DFT results

CsCl-type FeSi by r2SCAN => bulk modulus 271 GPa; vs lab value: bulk modulus = 225 GPa (powder, experimental equation of state to 67 GPa)
TbOBr(0001) surface [R-3m] by r2SCAN+rVV10 (remark: 4f levels left out) => semilocal electron affinity 4.91 eV, semilocal ionisation energy 7.59 eV
SiTe [Fmmm] by r2SCAN+D4 => net magnetic moment 0.00 μB/atom
Hf4Zr6Ga3Sb3 [P-62m] by PBEsol => density 9.31 g/cm³, energy above competing phases 38 meV/atom, states at Fermi level 0.49 per eV per atom
SrRhPb [Pnma], (210) surface by r2SCAN => surface energy 0.73 J/m2
Ca3Al2As4 [C2/c] by HSE06 => calculated band gap 1.69 eV
Ag16Al9B7S32 [I-4], spin polarisation off by B3LYP => volume 19.9 Å³/atom
Y3GaO6 [Cmc21] by r2SCAN+rVV10 => depth of the self-trapped hole's level 1.81 eV, hole self-trapping energy 0.568 eV
Ba2Sr(PO4)2 [R-3m] by r2SCAN => net magnetic moment 0.00 μB/atom
BaCu4As2 [R-3m] by PBEsol => volume 17.3 Å³/atom; vs lab value: volume = 18.09 Å³/atom (diffraction)
Ti2Nb2C3 [C2/m] by r2SCAN => formation energy -0.81 eV/atom
CeNi2As2(116) surface [I4/mmm] by r2SCAN => surface energy 0.91 J/m2